First-principles data

Within rev-vdW-DF2, a neutral S vacancy (site 3 of 7) in Sn4S7Se (space group P3m1) (36-atom cell) is found to have a computed largest gap near E$_F$ of 0.517 eV and a computed gap between the highest occupied and lowest unoccupied levels of 0.517 eV.
Neutral antisite Li on the Cu sublattice in In$_2$CuLiTe$_4$ (space group I$\bar{4}$) (32-atom supercell at +2% (001) epitaxial strain) was studied in DFT-HSE06, where its computed largest gap near E$_F$ equals 1.642 eV and its computed gap between the highest occupied and lowest unoccupied levels equals 1.642 eV.
GeSi$_2$N$_4$ (space group P2$_1$/m) was studied in HSE06@PBE, where its computed largest gap near E$_F$ equals 5.250 eV and its computed gap between the highest occupied and lowest unoccupied levels equals 5.250 eV.
Sn$_2$Si$_5$Ge$_7$ (space group Imm2) was studied in HSE06@PBE, where its computed largest gap near E$_F$ equals 0.764 eV and its computed gap between the highest occupied and lowest unoccupied levels equals 0.764 eV.
GeSiO4 (space group P21/c) was studied in HSE06@PBE, where its computed largest gap near E$_F$ equals 4.966 eV and its computed gap between the highest occupied and lowest unoccupied levels equals 4.966 eV.
Within DFT-PBEsol, a Ga substitutional on Mg (next to 1 Se and 3 Te) in ordered Cd$_{0.25}$Mg$_{0.75}$Se$_{0.25}$Te$_{0.75}$ (space group Pmm2) (site fraction 1/12) is found to have a computed largest gap near E$_F$ of 1.248 eV and a computed gap between the highest occupied and lowest unoccupied levels of 0.000 eV.
Within PBE0@PBE, a Br substitutional on Cl (site 2 of 2) in Mg$_4$AsCl$_5$ (space group P31m) (site fraction 1/15) is found to have a computed largest gap near E$_F$ of 4.238 eV and a computed gap between the highest occupied and lowest unoccupied levels of 4.238 eV.
Within TPSS, neutral antisite Mo on the W sublattice in ordered W$_{0.5}$Mo$_{0.5}$Se$_2$ (space group P$\bar{6}$m2) (supercell of 24 atoms) is found to have a computed largest gap near E$_F$ of 0.752 eV and a computed gap between the highest occupied and lowest unoccupied levels of 0.752 eV. Experimentally, W0.5Mo0.5Se2 (monolayer, P63/mmc) has an optical gap of 1.65 eV (monolayer, 12 K, photoluminescence).
Within HSEsol, ordered AlP$_{0.5}$As$_{0.5}$ (space group R3m) is found to have a computed largest gap near E$_F$ of 1.958 eV and a computed gap between the highest occupied and lowest unoccupied levels of 1.958 eV.
ordered Ge$_{1.5}$Si$_{1.5}$N$_4$ (space group Pm) was studied in HSE03, where its computed largest gap near E$_F$ equals 4.688 eV and its computed gap between the highest occupied and lowest unoccupied levels equals 4.688 eV.
A neutral O vacancy (next to 1 Si and 2 Ti) in TiSiO4 (space group Cmmm) (24-atom cell) was studied in DFT-HSE06, where its computed largest gap near E$_F$ equals 2.325 eV and its computed gap between the highest occupied and lowest unoccupied levels equals 1.125 eV.
A neutral H vacancy defect (site 1 of 2) in a sheet of CaH$_4$CdO$_4$ (supercell of 20 atoms) was studied in RPBE, where its computed largest gap near E$_F$ equals 2.475 eV and its computed gap between the highest occupied and lowest unoccupied levels equals 0.606 eV.
Within HSE06@PBE, an O substitutional on N in LiNaAsPN$_4$ (space group I$\bar{4}$) (site fraction 1/16) is found to have a computed largest gap near E$_F$ of 2.426 eV, a computed gap between the highest occupied and lowest unoccupied levels of 1.501 eV, a net spin magnetisation per cell of 1 μ_B and a largest local spin magnetic moment μ$_{spin}$ of 0.210 μ_B.
ordered MoSe$_{0.5}$Te$_{1.5}$ (space group P3m1) (biaxially strained by -2.25% in the (0001) plane) was studied in DFT-HSE06, where its computed largest gap near E$_F$ equals 0.899 eV and its computed gap between the highest occupied and lowest unoccupied levels equals 0.899 eV.
A neutral N vacancy defect (site 1 of 6) in AlGa$_3$In$_2$N$_6$ (space group P3m1) (supercell of 48 atoms) was studied in DFT-HSE06, where its computed largest gap near E$_F$ equals 1.144 eV, its computed gap between the highest occupied and lowest unoccupied levels equals 0.000 eV and its largest local spin magnetic moment μ$_{spin}$ equals 0.029 μ_B.
BaLiP (space group P$\bar{6}$2m) was studied in DFT-HSE06, where its computed largest gap near E$_F$ equals 1.393 eV and its computed gap between the highest occupied and lowest unoccupied levels equals 1.393 eV.
Within HSE06@PBE, a Sn substitutional on Ge in GeC$_7$ (space group P$\bar{4}$3m) (site fraction 1/8) is found to have a computed largest gap near E$_F$ of 3.330 eV and a computed gap between the highest occupied and lowest unoccupied levels of 3.330 eV.
Zn4Se2TeS (space group I-42m) was studied in DFT-PBEsol, where its computed largest gap near E$_F$ equals 1.297 eV and its computed gap between the highest occupied and lowest unoccupied levels equals 1.297 eV.
rhombohedral GeTe was studied in DFT-PBE (remark: doubtful), where its computed largest gap near E$_F$ equals 0.682 eV and its computed gap between the highest occupied and lowest unoccupied levels equals 0.682 eV. As measured, it has an optical gap of 0.8 eV (crystalline, approximate absorption edge, probably Burstein-shifted above the true gap).
Within B3LYP, wurtzite LiI is found to have a computed largest gap near E$_F$ of 5.850 eV and a computed gap between the highest occupied and lowest unoccupied levels of 5.850 eV. Experimentally, LiI (P63mc) has an optical gap of 6.12 eV (film, exciton spectrum).
A Pb substitutional on Sn in SnHfO$_4$ (space group Pmn2$_1$) (site fraction 1/4) was studied in DFT-PBE, where its computed largest gap near E$_F$ equals 1.417 eV and its computed gap between the highest occupied and lowest unoccupied levels equals 1.417 eV.
Within PBE+D3(BJ), WMo2S3Se3 (space group Cm) is found to have a computed largest gap near E$_F$ of 0.756 eV and a computed gap between the highest occupied and lowest unoccupied levels of 0.756 eV.
Within r2SCAN+rVV10, Ga substituting for Be in Cd3BeS2Se2 (space group Cmm2) (1 in 4) is found to have a computed largest gap near E$_F$ of 1.512 eV and a computed gap between the highest occupied and lowest unoccupied levels of 0.000 eV.
The neutral O self-interstitial in low cristobalite (SiO$_2$) (supercell of 24 atoms) was studied in HSE06@PBE, where its computed largest gap near E$_F$ equals 6.795 eV and its computed gap between the highest occupied and lowest unoccupied levels equals 6.795 eV. In the lab, undoped SiO2 (hexagonal, P3121) shows a band gap of 8.9 eV (direct).